Computed values

Sc2SSe2 (C2/m, no. 12) by PBEsol (remark: without LO-TO splitting) => highest zone-center phonon 319 cm-1
chalcopyrite AgGaS2 (I-42d) by PBEsol (remark: without LO-TO splitting) => highest zone-center phonon 351 cm-1 [lab value: highest zone-centre phonon 368.3 cm⁻¹ (E(TO) mode)]
WPdPt (Cmcm, no. 63), (100) in-plane biaxial strain of +3.6% by PBEsol (remark: without LO-TO splitting) => highest zone-center phonon 198 cm-1
ordered W0.75Mo0.25 (P4/mmm, no. 123) by PET-OMAD-S (machine-learned potential) (remark: without LO-TO splitting) => highest zone-center phonon 233 cm-1
ordered AgMg0.5Hg0.5F3 (R-3, no. 148) by r²SCAN (remark: without LO-TO splitting) => highest zone-center phonon 466 cm-1
MgZn4S5 (R3m) by PET-OMAD-S (machine-learned potential) (remark: without LO-TO splitting) => highest zone-center phonon 403 cm-1
SbNO (Cc, no. 9) by BEEF-vdW (remark: without LO-TO splitting) => highest zone-center phonon 812 cm-1
TlNbO3 (R3m) by WC (remark: without LO-TO splitting) => highest zone-center phonon 573 cm-1
GeIn4STe6 (P-3m1, no. 164), in the unit cell of GeAs4STe6 by r²SCAN+rVV10 (remark: without LO-TO splitting) => highest zone-center phonon 215 cm-1
pyrite-type GeN2, (001) in-plane biaxial strain of +1.5% by AM05 (remark: without LO-TO splitting) => highest zone-center phonon 986 cm-1
Ba3Ga2O6 (I4/mmm, no. 139) by PBEsol (remark: without LO-TO splitting) => highest zone-center phonon 583 cm-1
Ta4BN (I-4m2, no. 119) by SevenNet-l3i5 (machine-learned potential) (remark: without LO-TO splitting) => highest zone-center phonon 704 cm-1